Calculated properties

DFT-r2SCAN run on BaLaIr (P3m1) finished: E_form = -0.46 eV/atom
DFT-r2SCAN run on ordered Cd0.6Hg0.4S0.8Te0.2 (R3m) finished: E_form = -0.54 eV/atom
r2SCAN+D3(BJ)-ATM+SOC run on tantalum(V) oxide (C2/m) (remark: doubtful: a label or description may not fit the structure that was computed) finished: mean atomic volume = 16.9 Å³ per atom; vs lab value: Ta2O5 (Pmmm): volume 12.73 Å³/atom (diffraction)
HSE06+D3(BJ) run on Mo4S5Se3 (P3m1) finished: mean atomic volume = 17.4 Å³ per atom
DFT-HSE06 run on W2TaTiSi2 (Fmm2) finished: mean atomic volume = 14.8 Å³ per atom
DFT-r2SCAN run on ordered AlP0.75Sb0.25 (Amm2), +2% uniaxial strain along [100], other dimensions held finished: E(ε) − E(0) = 4.019 meV/atom, applied uniaxial stress (σ > 0 for tension) = 2.823 GPa
EAM (force field) run on CuAu3 (I4/mmm) (remark: without LO-TO splitting) finished: highest phonon wavenumber at q = 0 (without LO–TO splitting) = 171 cm⁻¹
RPA@r2SCAN run on Cu2CaS2 (P-3m1) finished: E_form = -1.18 eV/atom